Simulation summary

[PBEsol] beta-Ge3N4 (P6_3/m), neutral missing Ge atom (VGe), 28-atom cell, Ge-rich: defect formation enthalpy ΔH_f = 9.4 eV
[PBEsol] TlGaTe2 (I4/mcm): average volume per atom = 29 Å3/atom; vs experimental value: volume 30.48 Å³/atom (diffraction)
[HSE06] TiPtSi (F-43m), Mn substitutional on Ti (MnTi), 25% Mn: calculated largest spacing between adjacent energy levels near the Fermi level = 0.305 eV, calculated highest occupied to lowest unoccupied eigenvalue gap = 0.000 eV, total magnetic moment per cell = 3 Bohr magnetons, maximum site-projected spin moment = 4.066 Bohr magnetons
[PBE] L12 ScAl3 (111), 9.4 Å film (remark: doubtful): near-Fermi-level density of states (DOS, window half-width ≈ 0.2 eV) = 0.481 states/eV per atom
[r2SCAN] HfVO4 (Pmn2_1), neutral missing O atom (Va_O) (next to 1 V), 24-atom cell, from the pure elements (remark: doubtful: a label or description may not fit the structure that was computed): defect formation enthalpy ΔH_f = 4.3 eV
[HSE06@PBE] GeSiO4 (100) (Pmn2_1), 8.4 Å film: ionization potential (IP) = 8.3 eV
[GFN1-xTB (tight binding)] SnGe9 (Cm), P substituting for Ge (site 8 of 9), 1 in 27: near-Fermi-level density of states (DOS, window half-width ≈ 0.4 eV) = 0.147 states/eV per atom
[r²SCAN+D3(BJ)] LaI3 (R-3), 2D form, 2 layers: calculated bandgap = 3.5 eV; vs experimental value: bulk LaI3 (Cmcm): band gap 3.3 eV
[PBEsol] ScInN2 (R-3m), neutral missing In atom (VIn), 28-atom cell, from the pure elements: defect formation enthalpy ΔH_f = 4.7 eV
[PET-OMat-S (machine-learned potential)] HfPtSi (Pnma), neutral H interstitial, 24-atom cell, from the pure elements: defect formation enthalpy ΔH_f = 0.3 eV
[PET-MAD-S 1.6 (machine-learned potential)] Ta4SeS (110) (P4mm), 7.1 Å film: γ_surf = 1.6 J m⁻²
[LDA] InGaMgO4 (R3m), neutral In-on-Ga antisite, 28-atom cell, from the pure elements (remark: doubtful: it includes the strain energy of another functional's geometry): defect formation enthalpy ΔH_f = 1.4 eV
[HSEsol] LiBeAs (P4/nmm), Se substitutional on As (SeAs), 1 in 8: calculated largest spacing between adjacent energy levels near the Fermi level = 1.246 eV, calculated highest occupied to lowest unoccupied eigenvalue gap = 0.000 eV
[PET-OMat-S+D3(BJ) (machine-learned potential)] orthorhombic Sb2Se3 (Pnma): average volume per atom = 26 Å3/atom; vs experimental value: volume 26.92 Å³/atom (diffraction)
[r2SCAN] GeSiC2 (P-4m2), Ga substitutional on Ge (GaGe), 1 in 8: substitution energy = 1.1 eV
[HSE06@PBE] β-GaSe (P63/mmc), sheet, 3 layers: ionization potential (IP) = 5.7 eV; vs experimental value: GaSe (P-6m2): ionisation energy 5.4 eV (ultraviolet photoemission in ultrahigh vacuum)
[SevenNet-0 (machine-learned potential)] GeC7 (P-43m), neutral missing C atom (VC) (next to 3 C and 1 Ge), 32-atom cell, Ge-rich: defect formation enthalpy ΔH_f = 0.1 eV
[r²SCAN+D3(BJ)] Zr2Sn2S7Se (P3m1), In substitutional on Sn (InSn) (site 2 of 2), 1 in 6: a = 3.679 Å, unit-cell parameter c = 23.81 Å, average bond length at the dopant site (6 nearest neighbors) = 2.619 Å, change in average atomic volume = -0.213 %
[PBEsol] TiMoN2 (P6_3/mmc), Mn substitutional on Ti (MnTi), 1 in 8 (remark: doubtful): near-Fermi-level density of states (DOS, window half-width ≈ 0.4 eV) = 0.408 states/eV per atom
[revPBE+D3(BJ)] BiSbSeTe2 (R3m): average volume per atom = 31 Å3/atom
[AM05] Be3MgO4 (I-42m), Ga substituting for Mg, 1 in 8: total magnetic moment per cell = 0.927 Bohr magnetons, maximum site-projected spin moment = 0.251 Bohr magnetons
[LDA] TiN, S substitutional on N (SN), 1 in 16 (remark: doubtful: it includes the strain energy of another functional's geometry): substitution energy = 3.4 eV
[PBEsol] Cu8O3S (P-42m), neutral Cu vacancy (next to 2 O), 24-atom cell (remark: doubtful): total magnetic moment per cell = 0.041 Bohr magnetons, maximum site-projected spin moment = 0.005 Bohr magnetons
[PBE] Ti2P (P31m), Se substitutional on P (SeP) (site 2 of 2), 1 in 9 (remark: doubtful: it includes the strain energy of another functional's geometry): substitution energy = 1.0 eV